Simulation summary

Ti4CoCu3 (space group I4mm), +0.8% biaxial strain in the (001) plane; DFT (r2SCAN); a-axis lattice constant: 4.345 angstrom; lattice constant c: 11.79 angstrom; density ρ: 6.579 g cm⁻³; avg. NN distance r_NN: 2.532 angstrom; smallest first-neighbour distance of cobalt: 2.506 angstrom; longest Co bond length in the first coordination shell: 3.077 angstrom
tetragonal molybdenum monoboride; AM05; theoretical band gap: 0.00 eV [measured: band gap = 0 eV (α, metallic, no gap)]
pyrite-type N2Si, +2.4% biaxial strain in the (001) plane, other dimensions held; DFT (r2SCAN); E(ε) − E(0): 21.39 meV per atom; average in-plane normal stress (+ tensile, − compressive): 19.00 GPa
NbPt (space group Pm-3m); rSCAN (remark: doubtful: it includes the strain energy of another functional's geometry); formation energy: -0.29 eV per atom
Zn4P6N12S (space group I-43m), -3% uniaxial strain along [111]; DFT (r2SCAN); average electron effective mass: 0.87 m₀
Br5HfIK2 (space group I4mm), on the lattice of Tl2HfBr5I; r2SCAN+rVV10; median of the energy distribution of optical transitions: 7.893 eV
Ag2Au2Cu (space group I4mm), on the lattice of Ag2CuIn2; DFT-PBEsol; theoretical band gap: 0.00 eV
Cr5V3 (space group Im-3m); PET-OMat-S (machine-learned potential); lowest zone-center optical phonon frequency (negative if imaginary): 195.6 1/cm
AuCuMg3Y2 (space group P1); rev-vdW-DF2; density of states N(E) averaged over approximately E_F ± 0.4 eV: 0.597 states/eV per atom
C10H6Ga2F4N4 (space group C2/m); rVV10; theoretical band gap: 3.68 eV
HfO5SeZr (space group Pm), -1% uniaxial strain along [010]; r2SCAN50; theoretical band gap: 4.42 eV
Fe3In2Ti (space group P4/mmm); DFT-PBEsol; theoretical band gap: 0.00 eV
AlAsIn3P2Sb (space group Ima2), +2% biaxial strain in the (001) plane, other dimensions held; PBE0; theoretical band gap: 1.27 eV
In2S2Te (space group R3m), -2.25% uniaxial strain along [0001], other dimensions held; HSE06+D3(BJ); theoretical band gap: 0.00 eV
Cl2F6Fe (space group R-3), at 6 GPa; r2SCAN+D3(BJ); dilatation ΔV/V: -15.23 %
Cd6STe5 (space group P3m1); hybrid DFT (HSE06); average volume per atom: 33.7 Å3/atom
AlGe3MoV (space group Cm); DFT-PBEsol; density of states N(E) averaged over approximately E_F ± 0.4 eV: 0.523 states/eV per atom
GaLi2Rh (space group F-43m), -1.2% biaxial strain in the (001) plane; MACE-MPA-0 (machine-learned potential) (remark: without LO-TO splitting); maximum zone-center phonon frequency (no LO-TO splitting): 421 1/cm
rhombohedral sulfur (space group R-3); r2SCAN+rVV10; lowest photon energy hν with α ≥ 10 μm⁻¹: 3.140 eV; reflectance at 589 nm: 21.69 %; index of refraction n for 589 nm light: 2.743; extinction coefficient k at 589 nm: 0.001; index of refraction n for 193 nm light: 1.437; extinction coefficient k at 193 nm: 1.256 [measured: S (orthorhombic, Fddd): refractive index = 2.04 (at 589 nm, single value)]
CoIrScSn (space group F-43m); DFT-PBEsol; c12: 144.3 GPa; c44: 96.57 GPa; highest spin moment of any atom: 0.984 μB; ν_VRH: 0.319; longitudinal acoustic velocity (polycrystalline average): 4.960 km/s; S-wave velocity of the polycrystalline material: 2.557 km/s
Cd2InSn (space group P21/m), on the lattice of Ag2InSn; hybrid DFT (HSE06); density of states N(E) averaged over approximately E_F ± 0.4 eV: 0.353 states/eV per atom
Sc2Se3Sn3Te3 (space group C2/m); MACE-MPA-0 (machine-learned potential); average volume per atom: 28.7 Å3/atom
SnZr2 (space group P63/mmc); DFT (LDA) (remark: doubtful: it includes the strain energy of another functional's geometry); energy relative to the I4/mcm phase: -56.46 meV per atom
cadmium selenide (CdSe) (space group P63/mmc); r2SCAN+rVV10; compression modulus: 56 GPa [measured: CdSe (wurtzite, P63mc): bulk modulus = 53 GPa]
Cd4GeO8Si (space group P2/m), +0.8% biaxial strain in the (010) plane; DFT-PBEsol (remark: doubtful: two programs disagree under PBEsol); m_h* (harmonic average over directions): 1.881 m₀
Au3Hf2Rh (space group P4mm); PET-MAD-S 1.6 (machine-learned potential); c44: 67.08 GPa; ν_VRH: 0.360
Zr5SSe9 (space group P3m1); HLE17; average electron effective mass: 0.63 m₀
S8Sn3Ta (space group P-3m1), -1.5% biaxial strain in the (0001) plane; OFR2; density of states N(E) averaged over approximately E_F ± 0.4 eV: 0.167 states/eV per atom
Br2Fr3H (space group P-3m1); DFT (r2SCAN); compression modulus: 10 GPa
ScRuC2 (space group P4/nmm); DFT-PBEsol; compression modulus: 209 GPa
Cd2Hg3Te5 (space group R3m); PBEsol0 (remark: doubtful: differences from other cells or methods may come from unequal k-meshes, smearings or other settings); theoretical band gap: 0.68 eV
CoGa8Pt (space group Cmmm); DFT (r2SCAN); density of states N(E) averaged over approximately E_F ± 0.2 eV: 0.460 states/eV per atom